[LDA] InAlPSb in R3m, +4.5% biaxial strain in the (0001) plane (remark: doubtful): density of states within about 0.2 eV of the Fermi energy = 0.050 states/eV per atom
[LDA] rock-salt SnTe in Fm-3m: mean atomic volume = 30.4 A^3/atom; vs experimental value: volume 31.11 Å³/atom (diffraction)
[PET-OMat-S (machine-learned potential)] monoclinic Pb2SeTe in Cm: energy relative to the ordered C2/m structure = -5.861 meV per atom
[LDA] trigonal GeBi2Sb2Te7 in P-3m1: isotropic shear modulus μ (Hill approximation) = 29.15 GPa, modulus of elasticity (Hill average) = 71.62 GPa, c11 = 89.54 GPa, c12 = 20.03 GPa, c13 = 30.32 GPa, c33 = 59.06 GPa
[GGA-PBE] RuCu2 in I4/mmm, on the lattice of CoCu2: density of states within about 0.2 eV of the Fermi energy = 0.733 states/eV per atom, Fermi velocity averaged over the Fermi surface = 4.635 10⁵ m/s
[GGA-PBEsol] gamma-aluminum hydride, biaxial ε_∥ = -3%, (010) plane: length of lattice vector a = 5.262 angstrom, unit-cell edge length b = 7.474 angstrom, c-axis lattice parameter = 5.579 angstrom, density ρ = 1.363 g/cm3, mean nearest-neighbour (NN) spacing = 1.695 angstrom, minimum first-shell coordination distance d_min of Al = 1.663 angstrom; vs experimental value: AlH3 (Pnnm): a = 5.381, b = 7.356, c = 5.775 Å (293 K, diffraction, on the paper's own axes); unstrained AlH3 (α, R-3c): density 1.477 g/cm³
[GGA-PBE] orthorhombic LiMgP in Pnma: theoretical E_gap = 1.53 eV; vs experimental value: LiMgP (F-43m): optical gap 2.43 eV (taken as a direct gap, at an unstated temperature)
[PET-OMat-S (machine-learned potential)] tetragonal Ba2HfZrO6 in P4/mmm, +1.5% [100] uniaxial strain: mean atomic volume = 15.1 A^3/atom